Computed values

1. MoP (P-6m2), +1% biaxial strain in the (0001) plane: PBEsol computed band gap 0.00 eV; vs lab value: unstrained MoP (P-6m2): band gap 0 eV (a metal, no gap)
2. tetragonal copper gallium oxide (I4mm), pressure: 16 GPa: r2SCAN+D3(BJ)-ATM computed band gap 0.00 eV; vs lab value: CuGaO2 (delafossite) at ambient pressure: optical gap 3.6 eV (direct absorption edge)
3. cubic hafnium(IV) nitride: MS2 computed band gap 1.14 eV; vs lab value: band gap 1.8 eV (cubic (c-Hf3N4))
4. Sn3N4 (P31c): HSE06@PBE computed band gap 1.44 eV; vs lab value: Sn3N4 (γ, spinel, Fd-3m): band gap 1.55 eV
5. hexagonal sodium selenide (P63/mmc): WC computed band gap 1.07 eV
6. ZrSnTe4, isolated sheet: r2SCAN+D3(BJ) computed band gap 0.00 eV
7. CdI2-type tin diselenide: LDA computed band gap 0.17 eV; vs lab value: band gap 0.97 eV (CdI2 type, single crystal, 300 K, indirect, forbidden transitions, optical absorption edge)
8. trigonal Sc2GeSb2Se7 (P-3m1): HSE06 computed band gap 0.71 eV
9. hexagonal Ga2TeS (P-6m2), +0.75% biaxial strain parallel to (0001): HSE06 computed band gap 0.67 eV
10. hexagonal tin carbide (P63mc), pressure: 16 GPa: GW (G0W0@PBEsol) computed band gap 2.06 eV
11. cubic YGe2TaO6 (Fm-3m): PBE computed band gap 1.43 eV
12. trigonal zinc silicon nitride (P3m1), +1.5% biaxial strain parallel to (0001): PBE computed band gap 0.48 eV
13. orthorhombic Ga3PAs2 (Pmm2): HSE06 computed band gap 1.86 eV
14. orthorhombic Sn2CSi5 (Cmm2): PBE0 (remark: doubtful: the k-points may have missed a band edge, or a crossing of bands) computed band gap 0.41 eV
15. w-boron nitride (P63mc), +1.6% biaxial strain parallel to (10-10): HSE06@PBE computed band gap 6.53 eV; vs lab value: unstrained BN (hexagonal, P63/mmc): band gap 5.8 eV (direct)
16. orthorhombic zirconia (Pca21), +0.5% biaxial strain parallel to (001): PBEsol computed band gap 3.85 eV; vs lab value: unstrained ZrO2 (phase not stated): band gap 5.8 eV (indirect)
17. cubic perovskite calcium titanate: HSE06 computed band gap 3.28 eV; vs lab value: CaTiO3 (perovskite): band gap 3.5 eV (approximate value)
18. hexagonal cadmium telluride (P63mc), uniaxial [1-100] strain of +1%: PBE+D2 computed band gap 0.79 eV; vs lab value: CdTe (P63mc): band gap 1.47 eV (film, UV-Vis absorption)
19. orthorhombic Sc3CoB2C2 (Imm2), -0.5% biaxial strain parallel to (010): LDA computed band gap 0.00 eV
20. tetragonal SiGe5 (I-4m2): HSE06 computed band gap 1.04 eV
21. tetragonal Zr2SnSiO8 (I-4m2), +1% biaxial strain parallel to (001): PBE computed band gap 3.36 eV
22. hexagonal cesium manganese iodide (P63/mmc): PBE computed band gap 1.84 eV
23. monoclinic Sc3InAl2N6 (C2), uniaxially strained by -3% along [001], zero transverse strain: PBE0 computed band gap 3.08 eV
24. orthorhombic arsenic sulfoiodide (Pnma), -1% biaxial strain parallel to (001): LDA computed band gap 1.22 eV
25. wurtzite gallium arsenide: PW91 (remark: doubtful: the gap is so narrow that the bands may be crossed or inverted) computed band gap 0.10 eV; vs lab value: GaAs (zincblende, F-43m): band gap 1.4 eV
26. W2Se3S, isolated sheet, ε = +3% along the shortest lattice translation, zero transverse strain: WC computed band gap 1.39 eV
27. rhombohedral MgZnO2 (R-3m): PBE computed band gap 2.40 eV; vs lab value: MgZnO2 (alloy, P63mc): band gap 4.5 eV (film)
28. hexagonal InGaSe2 (P63mc): GW (G0W0@PBE) computed band gap 1.18 eV
29. monoclinic ZnInGaTe4 (C2), +3% (001) biaxial strain, out-of-plane dimension fixed: HSE06@PBE computed band gap 1.36 eV
30. orthorhombic MnPdCoNi5 (Pmm2): LAK computed band gap 0.00 eV
31. cubic lithium tetrafluoroaluminate (P-43m): PBEsol computed band gap 7.04 eV
32. cubic cesium lead iodide (Pm-3m), at the lattice parameters of RbPbI3: MS2 computed band gap 1.27 eV